Computed values

Q: What does MACE-MPA-0 (machine-learned potential) give for famatinite-type Cu3AsSe4?
A: The volume is 22 Å³ per atom.

Q: What does r2SCAN give for CsCl-type YSb in Pm-3m?
A: The volume is 27 Å³ per atom.
As measured, YSb (Fm-3m) has a volume of 29.28 Å³/atom (diffraction).

Task: estimate the MACE-MPA-0 (machine-learned potential) result for BaCrF6 in Fm-3m.
Answer: volume 23 Å³ per atom
As measured, BaCrF6 (R-3m) has a volume of 13.83 Å³/atom (diffraction).

Q: What does PET-OMAD-S (machine-learned potential) give for CsLiInBi in R3m?
A: The volume is 36 Å³ per atom.

Task: estimate the SCAN+rVV10 result for tetragonal Ca2ScAg4Ge3 (calcium scandium silver germanide) in P-4m2.
Answer: volume 21 Å³ per atom

Task: estimate the r²SCAN+D3(BJ) result for trigonal VHf2S2Se4 in P-3m1 (+0.8% uniaxial strain parallel to [0001]).
Answer: volume 23 Å³ per atom

Task: estimate the HSE06+D3 result for CO2-III in Cmce (+2.25% biaxial strain in the (010) plane).
Answer: volume 16 Å³ per atom
In experiments on unstrained CO2 (Pa-3), the volume is 14.82 Å³/atom (150 K, diffraction).

Q: What does r2SCAN give for K2NiPbO4 in P2/m (no spin)?
A: The volume is 14 Å³ per atom.

Q: What does PET-OMAD-S (machine-learned potential) give for rhombohedral Y6WO12 (yttrium tungsten oxide) in R-3 (under 8 GPa)?
A: The volume is 13 Å³ per atom.
When Y6WO12 (R-3) at ambient pressure is measured, the volume is 13.48 Å³/atom (diffraction).

Q: What does PBEsol give for trigonal ordered Mg0.5Cd0.5S in P3m1?
A: The volume is 24 Å³ per atom.

Q: What does rVV10 give for hexagonal intermetallic Ca4PdCuZn2 in P-6m2?
A: The volume is 28 Å³ per atom.

Task: estimate the PBEsol result for tetragonal silver gallium telluride in I-42d.
Answer: volume 30 Å³ per atom
In experiments on it, the volume is 29.51 Å³/atom (diffraction).

Q: What does EAM (force field) give for rhombohedral intermetallic CoPtFe5 in R3m?
A: The volume is 12 Å³ per atom.

Task: estimate the LDA result for trigonal Cs2LiCrH6 (cesium lithium chromium hydride) in P-3m1 (spin-unpolarized).
Answer: volume 15 Å³ per atom

Q: What does PBEsol give for tetragonal intermetallic Nb2MoNi in P4/mmm?
A: The volume is 15 Å³ per atom.

Task: estimate the optPBE-vdW result for kesterite-type ZnCu2GeTe4 (+1% uniaxial strain parallel to [001]).
Answer: volume 29 Å³ per atom

Q: What does r2SCAN give for orthorhombic MgV2O5 (magnesium vanadium oxide) in Cmcm (+1.2% uniaxial strain parallel to [001])?
A: The volume is 13 Å³ per atom.

Q: What does PBEsol give for cubic CrNi3S4 (chromium nickel sulfide) in P-43m?
A: The volume is 17 Å³ per atom.

Q: What does BLYP give for trigonal NaLa2Se3 (sodium lanthanum selenide) in P-3m1?
A: The volume is 31 Å³ per atom.

Task: estimate the PET-MAD-S 1.6 (machine-learned potential) result for Cd4AgAl3 in P4/mmm.
Answer: volume 19 Å³ per atom

Task: estimate the SevenNet-0 (machine-learned potential) result for tetragonal intermetallic V5Cr4 in I4/mmm.
Answer: volume 12 Å³ per atom

Task: estimate the r2SCAN result for ruthenium metal (+0.75% uniaxial strain parallel to [11-20]).
Answer: volume 14 Å³ per atom
Experimentally, unstrained Ru (P63/mmc) has a volume of 13.57 Å³/atom (diffraction).

Task: estimate the PBEsol result for hexagonal intermetallic UAgGa in P6_3/mmc.
Answer: volume 19 Å³ per atom

Task: estimate the N12 result for trigonal TiTa2SiC4 in P3m1 ((10-10)-plane biaxial strain: -2%).
Answer: volume 12 Å³ per atom

Task: estimate the mBEEF result for cubic intermetallic CaCoZn3 in Pm-3m (under 15 GPa).
Answer: volume 16 Å³ per atom

Task: estimate the r2SCAN result for tetragonal intermetallic Mg3Lu4Al in P4/mmm ((001)-plane biaxial strain: -1.2%).
Answer: volume 24 Å³ per atom

Task: estimate the r2SCAN result for tetragonal intermetallic Be12V in I4/mmm.
Answer: volume 8 Å³ per atom

Task: estimate the PBEsol result for rhombohedral Cs2InBiI6 (cesium indium bismuth iodide) in R-3.
Answer: volume 47 Å³ per atom

Task: estimate the r2SCAN result for tetragonal intermetallic TiNb2CoCu6 in P4mm.
Answer: volume 13 Å³ per atom

Q: What does PET-MAD-S 1.6+D3(BJ) (machine-learned potential) give for rhombohedral In3VO7 (indium vanadium oxide) in R3m ((0001)-plane biaxial strain: +2%)?
A: The volume is 15 Å³ per atom.

Task: estimate the PBEsol result for rhombohedral Au5InF8 (gold indium fluoride) in R-3m.
Answer: volume 16 Å³ per atom

Task: estimate the r2SCAN result for tetragonal Cs2GeCl5Br in I4mm (+1.5% uniaxial strain parallel to [001]).
Answer: volume 32 Å³ per atom